{"formula": "alpha-MoB2", "sg": "P6/mmm", "xc": "DFT-r2SCAN", "lattice constant a [Å]": 3.020, "lattice constant c [Å]": 3.317, "experiment": "a = 3.05 Å (AlB2 (C32) type, boron-deficient, near 70 at.% B, X-ray diffraction)"}
{"formula": "YScO2", "sg": "R-3m", "case": "neutral O interstitial, 28-atom cell, from the pure elements", "xc": "DFT-r2SCAN", "remark": "doubtful", "defect formation energy [eV]": -6.34}
{"formula": "MnLa2MgO6(11-20)", "sg": "R-3", "case": "11.0 Å film", "xc": "r²SCAN+rVV10", "remark": "doubtful: the result may have an error that comes from the set-up or the analysis", "largest spin moment on one atom [μB]": 2.564}
{"formula": "Al6Au3Sr2", "sg": "P-62m", "xc": "PET-OMAD-S (machine-learned potential)", "volume [Å³ per atom]": 20.9}
{"formula": "Co2GaGe", "sg": "Fm-3m", "case": "(110) surface, 6.1 Å film", "xc": "DFT-r2SCAN", "density of states within about 0.2 eV of the Fermi level [states/eV per atom]": 0.549, "spin polarisation near the Fermi level [%]": -4.11, "largest spin moment on one atom [μB]": 0.766}
{"formula": "Ir2Si(010)", "sg": "Pnma", "case": "4.0 Å film", "xc": "r²SCAN+SOC", "remark": "doubtful: it includes the strain energy of another functional's geometry", "surface energy [J/m²]": 2.38}
{"formula": "RuPS", "sg": "P21/c", "case": "Te substitutional on S, 1 in 12", "xc": "PET-OMat-S (machine-learned potential)", "substitution energy [eV]": 1.48}
{"formula": "GaAgTe2", "sg": "P21/c", "xc": "HISS", "computed band gap [eV]": 1.66, "experiment": "GaAgTe2 (chalcopyrite, I-42d): band gap = 1.35 eV"}
{"formula": "Pd2In", "sg": "Pnma", "case": "(010) surface, 6.3 Å film", "xc": "DFT-HSE06", "density of states within about 0.2 eV of the Fermi level [states/eV per atom]": 0.300}
{"formula": "Sc4Zn", "sg": "I4/mmm", "case": "(101) surface, 12.7 Å film", "xc": "GAM", "remark": "doubtful: it includes the strain energy of another functional's geometry", "surface energy [J/m²]": 1.67}
{"formula": "AlB2PAs2", "sg": "Imm2", "xc": "DFT-HSE06", "computed widest gap near the Fermi level [eV]": 1.348, "computed gap between filled and empty levels [eV]": 1.348}
{"formula": "purple plague (Al2Au)", "case": "Sn substitutional on Au, 7.69% Sn", "xc": "DFT-PBEsol", "density of states within about 0.4 eV of the Fermi level [states/eV per atom]": 0.257}
{"formula": "Zn3BeO4", "sg": "Pmn21", "case": "Ga substitutional on Zn (site 2 of 2), 1 in 12", "xc": "DFT-r2SCAN", "lattice constant a [Å]": 6.198, "lattice constant b [Å]": 5.350, "lattice constant c [Å]": 5.029, "mean distance from the doped site to its 4 nearest neighbours [Å]": 1.880, "change in volume per atom [%]": 0.932}
{"formula": "SnPbSTe", "sg": "P-1", "case": "As substitutional on Te (next to 4 Pb and 2 Sn), 1 in 8", "xc": "PET-MAD-S 1.6 (machine-learned potential)", "substitution energy [eV]": 0.65}
{"formula": "Ga2Ni2Ca(100)", "sg": "I4/mmm", "case": "8.1 Å film", "xc": "DFT-HSE06", "work function [eV]": 3.85}
{"formula": "Ga3ZnZr2", "sg": "R-3m", "case": "Ti substitutional on Zr, 1 in 8", "xc": "r²SCAN+SOC", "density of states within about 0.4 eV of the Fermi level [states/eV per atom]": 0.450}
{"formula": "In3Sc2Y2N7", "sg": "C2/m", "case": "neutral Y vacancy, 42-atom cell, from the pure elements", "xc": "WC", "remark": "doubtful: it includes the strain energy of another functional's geometry", "defect formation energy [eV]": 8.61}
{"formula": "NbCoSr2O6", "sg": "Fm-3m", "case": "neutral Nb-on-Co antisite defect, 40-atom cell", "xc": "PBEsol+DMFT", "largest lasting moment of a d shell in the paramagnet [μB]": 3.729, "largest instantaneous moment of a d shell [μB]": 3.766}
{"formula": "Al2Ru3Ta", "sg": "P4/mmm", "case": "Hf substitutional on Ta, 1 in 4", "xc": "DFT-HSE06", "density of states within about 0.4 eV of the Fermi level [states/eV per atom]": 0.268}
{"formula": "CdMg2TeO6", "sg": "R3", "case": "neutral Te vacancy, 40-atom cell, from the pure elements", "xc": "DFT-PBEsol", "defect formation energy [eV]": 13.23}
{"formula": "Y4Mg5Sr", "sg": "P4/mmm", "xc": "SCAN+rVV10", "density of states within about 0.4 eV of the Fermi level [states/eV per atom]": 0.954}
{"formula": "ordered MgSe0.5Te0.5", "sg": "Cm", "case": "Sb substitutional on Se (site 2 of 2), 1 in 12", "xc": "DFT-HSE06", "substitution energy [eV]": 3.24}
{"formula": "ordered Cd0.2Hg0.8Se0.4Te0.6(100)", "sg": "I-4m2", "case": "6.8 Å film", "xc": "DFT-HSE06", "computed band gap [eV]": 1.14}
{"formula": "ilmenite SnZnO3", "case": "Cu substitutional on Sn, 1 in 8", "xc": "BEEF-vdW", "computed widest gap near the Fermi level [eV]": 0.953, "computed gap between filled and empty levels [eV]": 0.000, "experiment": "undoped SnZnO3 (R-3): optical gap = 3.7 eV (at an unstated temperature, by optical absorption)"}
{"formula": "TiScSr2O6", "sg": "Fm-3m", "xc": "OFR2", "density of states within about 0.4 eV of the Fermi level [states/eV per atom]": 0.538}
{"formula": "AlAu5(10-10)", "sg": "P-62m", "case": "12.9 Å film", "xc": "DFT-HSE06", "density of states within about 0.2 eV of the Fermi level [states/eV per atom]": 0.274}
{"formula": "Al6Pt4Ba", "sg": "P-6m2", "case": "neutral Al vacancy (12-fold site), 33-atom cell, from the pure elements", "xc": "r²SCAN+rVV10+SOC", "remark": "doubtful: it includes the strain energy of another functional's geometry", "defect formation energy [eV]": 2.23}
{"formula": "UFe2B6", "sg": "Immm", "case": "Se substituting for B (3-fold site), 1 in 18", "xc": "TM", "remark": "doubtful: it includes the strain energy of another functional's geometry", "substitution energy [eV]": 5.31}
{"formula": "CdTlAsBr6", "sg": "P312", "case": "neutral Tl-on-Br antisite defect, 27-atom cell, from the pure elements", "xc": "BLYP", "remark": "doubtful: it includes the strain energy of another functional's geometry", "defect formation energy [eV]": 1.55}
{"formula": "CrInO3(100)", "sg": "Pnma", "case": "10.7 Å film", "xc": "HISS", "remark": "not the ground state; doubtful: it includes the strain energy of another functional's geometry", "surface energy [J/m²]": 1.75}
{"formula": "Al3NiRh2TiHf2", "sg": "Amm2", "case": "neutral Al-on-Rh antisite defect, 27-atom cell", "xc": "DFT-PBEsol", "density of states within about 0.4 eV of the Fermi level [states/eV per atom]": 0.464}
{"formula": "Ti3Ta2Nb2N7", "sg": "Cm", "case": "neutral Ta vacancy (site 1 of 2), 42-atom cell, from the pure elements", "xc": "DFT-PBEsol", "defect formation energy [eV]": 3.05}